First-principles data

DFT-PBE run on Be3La2P4 (No. 187) (remark: doubtful) finished: shear modulus (Hill average) = 30.17 GPa, Young's modulus (Hill average) = 78.62 GPa, elastic constant C11 = 118.1 GPa, elastic constant C12 = 58.79 GPa, elastic constant C13 = 30.31 GPa, elastic constant C33 = 125.2 GPa
PET-MAD-S 1.6 (machine-learned potential) run on Hf2TaCN2 (No. 6) finished: shear modulus (Hill average) = 143.8 GPa, Young's modulus (Hill average) = 358.6 GPa, Poisson's ratio (Hill average) = 0.247, longitudinal speed of sound in a polycrystal = 5.560 km/s, transverse speed of sound in a polycrystal = 3.222 km/s, elastic Debye temperature = 471.0 K
MACE-MPA-0 (machine-learned potential) run on antiperovskite ZnCo3C finished: shear modulus (Hill average) = 91.66 GPa, Young's modulus (Hill average) = 238.8 GPa, elastic constant C11 = 369.1 GPa, elastic constant C12 = 118.3 GPa, elastic constant C44 = 74.18 GPa, Poisson's ratio (Hill average) = 0.303
MACE-MPA-0+D3(BJ) (machine-learned potential) run on MgZnAl4O8 (No. 216) finished: shear modulus (Hill average) = 101.4 GPa, Young's modulus (Hill average) = 261.0 GPa, elastic constant C11 = 289.2 GPa, elastic constant C12 = 161.3 GPa, elastic constant C44 = 138.2 GPa
PET-MAD-S 1.6 (machine-learned potential) run on Ga5AlN6 (No. 8) finished: shear modulus (Hill average) = 113.1 GPa, Young's modulus (Hill average) = 283.7 GPa, Poisson's ratio (Hill average) = 0.254, Vickers hardness (empirical estimate) = 17.08 GPa, longitudinal speed of sound in a polycrystal = 7.777 km/s, transverse speed of sound in a polycrystal = 4.465 km/s
PET-OMat-S (machine-learned potential) run on MnFePtNi (No. 25) finished: shear modulus (Hill average) = 63.49 GPa, Young's modulus (Hill average) = 164.6 GPa
DFT-PBE run on wurtzite ZnS finished: shear modulus (Hill average) = 32.41 GPa, Young's modulus (Hill average) = 84.05 GPa, elastic constant C11 = 114.7 GPa, elastic constant C12 = 51.08 GPa, elastic constant C13 = 38.65 GPa; vs experiment: shear modulus 33.3 GPa (single crystal), Young's modulus 87.3 GPa (single crystal), C11 124 GPa (single crystal, ultrasonic), C12 60 GPa (single crystal, ultrasonic), C13 50.9 GPa
SevenNet-0 (machine-learned potential) run on Sc2GaAlO6 (R3) finished: shear modulus (Hill average) = 79.72 GPa, Young's modulus (Hill average) = 208.1 GPa, elastic constant C11 = 321.4 GPa, elastic constant C12 = 156.6 GPa, elastic constant C13 = 106.7 GPa, elastic constant C33 = 246.1 GPa
DFT-r2SCAN run on stishovite (SiO2) (No. 136) finished: shear modulus (Hill average) = 226.4 GPa, Young's modulus (Hill average) = 546.4 GPa, elastic constant C11 = 452.4 GPa, elastic constant C12 = 202.7 GPa, elastic constant C13 = 195.5 GPa; vs experiment: shear modulus 220.3 GPa (single crystal, Hill average of measured single-crystal constants), Young's modulus 531 GPa (ultrasonic sound velocities), C11 453 GPa (stishovite (rutile structure), 298 K), C12 211 GPa (stishovite (rutile structure), 298 K), C13 203 GPa (stishovite (rutile structure), 298 K)
PET-OMat-S (machine-learned potential) run on RuCo2Si6 (I4/mmm) finished: shear modulus (Hill average) = 57.75 GPa, Young's modulus (Hill average) = 154.5 GPa, elastic constant C11 = 218.9 GPa, elastic constant C12 = 102.7 GPa, elastic constant C13 = 143.9 GPa, elastic constant C33 = 213.8 GPa
PET-MAD-S 1.6 (machine-learned potential) run on Hf2Nb3N5 (R-3m) finished: shear modulus (Hill average) = 105.4 GPa, Young's modulus (Hill average) = 274.6 GPa, elastic constant C11 = 361.1 GPa, elastic constant C12 = 144.3 GPa, elastic constant C13 = 183.8 GPa, elastic constant C33 = 337.4 GPa
PET-MAD-S 1.6 (machine-learned potential) run on Sr2Ag2AsPb (No. 187) finished: shear modulus (Hill average) = 23.31 GPa, Young's modulus (Hill average) = 59.54 GPa, elastic constant C11 = 94.06 GPa, elastic constant C12 = 50.60 GPa, elastic constant C13 = 22.79 GPa, elastic constant C33 = 51.50 GPa
PET-OMAD-S+D3(BJ) (machine-learned potential) run on LiAsBr4 (No. 12) finished: shear modulus (Hill average) = 13.72 GPa, Young's modulus (Hill average) = 34.40 GPa, Poisson's ratio (Hill average) = 0.254
SevenNet-0 (machine-learned potential) run on PbNaO2 (No. 123) finished: shear modulus (Hill average) = 47.93 GPa, Young's modulus (Hill average) = 119.5 GPa, elastic constant C11 = 120.3 GPa, elastic constant C12 = 51.50 GPa, elastic constant C13 = 29.85 GPa, elastic constant C33 = 274.1 GPa
PBE+D3(BJ) run on Nb2S3Se (No. 156) finished: shear modulus (Hill average) = 20.75 GPa, Young's modulus (Hill average) = 55.18 GPa, elastic constant C11 = 169.7 GPa, elastic constant C12 = 60.45 GPa, elastic constant C13 = 11.54 GPa, elastic constant C33 = 60.92 GPa
DFT-r2SCAN run on zinc-blende SiGe finished: shear modulus (Hill average) = 63.42 GPa, Young's modulus (Hill average) = 152.0 GPa, energy relative to the P3m1 structure = -5.33 meV/atom, Poisson's ratio (Hill average) = 0.198, Vickers hardness (empirical estimate) = 9.577 GPa
MACE-MPA-0 (machine-learned potential) run on Ag9InSnBi (Amm2) finished: shear modulus (Hill average) = 15.00 GPa, Young's modulus (Hill average) = 41.77 GPa
CHGNet 0.3.0 (machine-learned potential) run on hcp Zn (P63/mmc) finished: shear modulus (Hill average) = 12.65 GPa, Young's modulus (Hill average) = 35.54 GPa, elastic constant C11 = 88.22 GPa, elastic constant C12 = 67.08 GPa, elastic constant C13 = 47.69 GPa, elastic constant C33 = 70.55 GPa; vs experiment: shear modulus 43 GPa (low reliability), Young's modulus 105 GPa (hcp), C11 161 GPa (hcp), C12 34.2 GPa (hcp, single crystal, 298 K), C13 50.1 GPa (hcp, single crystal, 298 K), C33 61.1 GPa (hexagonal, single crystal, 298 K)
DFT-PBE run on InP finished: shear modulus (Hill average) = 31.32 GPa, Young's modulus (Hill average) = 79.94 GPa, elastic constant C11 = 86.87 GPa, elastic constant C12 = 45.80 GPa, elastic constant C44 = 41.57 GPa; vs experiment: shear modulus 34 GPa, Young's modulus 86 GPa, C11 101.1 GPa (298 K), C12 56.1 GPa (zincblende, 300 K), C44 45.6 GPa
PET-OMAD-S (machine-learned potential) run on Cd4MgSe2Te3 (Imm2) finished: shear modulus (Hill average) = 13.57 GPa, Young's modulus (Hill average) = 36.83 GPa, Poisson's ratio (Hill average) = 0.357, longitudinal speed of sound in a polycrystal = 3.376 km/s, transverse speed of sound in a polycrystal = 1.593 km/s, elastic Debye temperature = 169.0 K
PET-OMat-S (machine-learned potential) run on FePd2Pt (No. 47) finished: shear modulus (Hill average) = 80.39 GPa, Young's modulus (Hill average) = 192.9 GPa, Poisson's ratio (Hill average) = 0.200, longitudinal speed of sound in a polycrystal = 3.970 km/s, transverse speed of sound in a polycrystal = 2.432 km/s, elastic Debye temperature = 330.4 K
DFT-r2SCAN run on 4H diamond (C) finished: shear modulus (Hill average) = 551.4 GPa, Young's modulus (Hill average) = 1175 GPa, elastic constant C11 = 1223 GPa, elastic constant C12 = 94.29 GPa, elastic constant C13 = 32.25 GPa; vs experiment: C (diamond, Fd-3m): shear modulus 535.7 GPa (isotropic polycrystal average), Young's modulus 1140 GPa (approximate)
DFT-PBE run on In2GaAlO6 (No. 187) finished: shear modulus (Hill average) = 79.43 GPa, Young's modulus (Hill average) = 207.0 GPa, elastic constant C11 = 268.1 GPa, elastic constant C12 = 136.3 GPa, elastic constant C13 = 122.8 GPa
MACE-MPA-0 (machine-learned potential) run on NbAu2 (No. 191), under 3 GPa finished: shear modulus (Hill average) = 67.50 GPa, Young's modulus (Hill average) = 183.7 GPa, elastic constant C11 = 334.1 GPa, elastic constant C12 = 191.2 GPa, elastic constant C13 = 126.5 GPa, elastic constant C33 = 416.8 GPa
PET-MAD-S 1.6+D3(BJ) (machine-learned potential) run on YSc3In2N6 (No. 25) finished: shear modulus (Hill average) = 121.9 GPa, Young's modulus (Hill average) = 301.3 GPa
PET-OMat-S (machine-learned potential) run on PdCoSi2 (No. 26) finished: shear modulus (Hill average) = 79.34 GPa, Young's modulus (Hill average) = 205.3 GPa, Poisson's ratio (Hill average) = 0.294, longitudinal speed of sound in a polycrystal = 6.269 km/s, transverse speed of sound in a polycrystal = 3.385 km/s, elastic Debye temperature = 475.0 K
PET-OMat-S (machine-learned potential) run on HfGeSi (C2/c) finished: shear modulus (Hill average) = 83.67 GPa, Young's modulus (Hill average) = 205.0 GPa
DFT-r2SCAN run on hexagonal diamond Si finished: shear modulus (Hill average) = 68.39 GPa, Young's modulus (Hill average) = 166.1 GPa, elastic constant C11 = 199.8 GPa, elastic constant C12 = 52.94 GPa, elastic constant C13 = 34.98 GPa; vs experiment: Si (Fd-3m): shear modulus 64.1 GPa, Young's modulus 163 GPa
PBE+D3(BJ) run on MgZnO2 (No. 156) finished: shear modulus (Hill average) = 41.25 GPa, Young's modulus (Hill average) = 112.0 GPa, energy relative to the I-42d structure = -21.31 meV/atom
DFT-PBE run on rock-salt LaP (No. 225) finished: shear modulus (Hill average) = 46.11 GPa, Young's modulus (Hill average) = 114.5 GPa, elastic constant C11 = 166.4 GPa, elastic constant C12 = 27.88 GPa, elastic constant C44 = 34.93 GPa, Poisson's ratio (Hill average) = 0.242
PET-MAD-S 1.6 (machine-learned potential) run on BiGaN2 (No. 166) finished: shear modulus (Hill average) = 50.13 GPa, Young's modulus (Hill average) = 137.7 GPa, elastic constant C11 = 263.2 GPa, elastic constant C12 = 166.7 GPa, elastic constant C13 = 108.9 GPa, elastic constant C33 = 334.2 GPa
PET-OMat-S (machine-learned potential) run on rock-salt ScP finished: shear modulus (Hill average) = 59.37 GPa, Young's modulus (Hill average) = 146.3 GPa, elastic constant C11 = 207.3 GPa, elastic constant C12 = 33.14 GPa, elastic constant C44 = 45.73 GPa